First-principles data

orthorhombic CsAlTiO₄ (Pna2₁, no. 33) by DFT (r2SCAN) → heat of formation -3.1 eV atom⁻¹
cubic Na₁₅Sn₄ (I-43d, no. 220) by DFT (r2SCAN) → V/N 29 Å^3/atom [measured: volume = 29.85 Å³/atom (diffraction)]
monoclinic TlCrSn₂Se₆ (C2/m, no. 12) by r2SCAN+rVV10 → average electron effective mass 0.45 m₀
rhombohedral BiCuSe₂ (R-3m, no. 166) by DFT (r2SCAN) → heat of formation -0.2 eV atom⁻¹ [measured: BiCuSe2 (phase not stated): formation enthalpy = -105.9 kJ/mol (298 K, EMF)]
rhombohedral MgPtI₆ (R-3, no. 148) by hybrid DFT (HSE06) → calculated bandgap 1.0 eV
Na2CdGeO4 (Pc) by DFT (r2SCAN) → average electron effective mass 0.39 m₀
monoclinic MoO₃·H₂O (P2₁, no. 4) by DFT (r2SCAN) → potential well depth ΔE of the polar state 19.1 meV/atom, polarisation switching energy barrier E_b 19.1 meV/atom
orthorhombic In₃AsSe₂S (Amm2, no. 38) by DFT (r2SCAN) → average electron effective mass 0.14 m₀
rhombohedral RbGeBr₃ (R3c, no. 161) by r2SCAN+rVV10 → V/N 34 Å^3/atom [measured: RbGeBr3 (Pna21): volume = 34.80 Å³/atom (diffraction)]
M-type LuTaO₄ by hybrid DFT (HSE06) → calculated bandgap 5.7 eV
orthorhombic BaNiHfSe₃ (Cmcm, no. 63) by r2SCAN+rVV10 → V/N 23 Å^3/atom
Sr5Si3 (I4/mcm) by DFT (r2SCAN) → ρ 3.36 g/cc, signed distance to the hull of all other phases (positive above) 2 meV/atom, atomisation energy per atom 3.35 eV atom⁻¹, density of states at the Fermi level 0.30 per eV per atom